Simulation summary

## Cu3Au-type Cu3Pd, uniaxial strain ∥ [001]: -1%
DFT-r2SCAN results
electronic DOS in a window of about ±0.2 eV centered on the Fermi energy: 0.362 states/eV per atom
average Fermi velocity: 7.304 10⁵ m/s
strain energy Es: 0.386 meV per atom
uniaxial stress (tension positive): -0.906 GPa

## FeSi5 in I4/mcm, -2% biaxial strain in the (001) plane
DFT-HSE06 results
computed energy band gap: 0.0 eV

## Bi4Sc5S in Immm, orthorhombic
PET-MAD-S 1.6 (machine-learned potential) results
formation energy per atom: -1.1 eV atom⁻¹

## ZnMnZr2 in P4/mmm, tetragonal
DFT-PBEsol results
mean atomic volume: 17 Å³/atom

## ordered Mo0.25W0.75S2 in Imm2, orthorhombic, uniaxial strain ∥ [100]: -0.5%
PET-OMat-S+D3(BJ) (machine-learned potential) results
strain energy Es: 0.293 meV per atom
uniaxial stress (tension positive): -1.086 GPa

## ordered In0.25Al0.75Sb0.25As0.75 in P3m1, trigonal, (0001) biaxial strain, ε∥ = +2%, ε⊥ = 0
DFT-PBEsol results
strain energy Es: 9.127 meV per atom
mean biaxial stress (tension positive): 2.744 GPa

## InGeSb in Cm, monoclinic
DFT-HSE06 results
formation energy per atom: 0.1 eV atom⁻¹

## CoCuAl2 in P4/mmm, on the lattice of RuCuAl2
DFT-PBEsol results
frequency of the lowest Γ-point optical mode (negative values denote imaginary frequencies): 138.8 1/cm

## ordered Mg0.4Cd0.6Se0.6Te0.4 in R3m, rhombohedral, (10-10) biaxial strain, ε = -3%
PET-MAD-S 1.6+D3(BJ) (machine-learned potential) results
strain energy Es: 11.07 meV per atom
mean biaxial stress (tension positive): -1.949 GPa

## CuTa2W5 in Pm
MACE-MPA-0 (machine-learned potential) results
formation energy per atom: 0.1 eV atom⁻¹

## Sn2C11Si in R3m
GFN1-xTB (tight binding) results
electronic DOS in a window of about ±0.4 eV centered on the Fermi energy: 0.079 states/eV per atom

## MnLiAs in P4/nmm, tetragonal, (100) biaxial strain, ε = +1%
DFT (LDA) results
electronic DOS in a window of about ±0.4 eV centered on the Fermi energy: 0.366 states/eV per atom
largest atomic spin magnetic moment: 3.215 Bohr magnetons
experimental value: MnLiAs (P4/nmm): ordered moment = 3.72 μB (for Mn, at 1.6 K, by neutron diffraction, on a powder)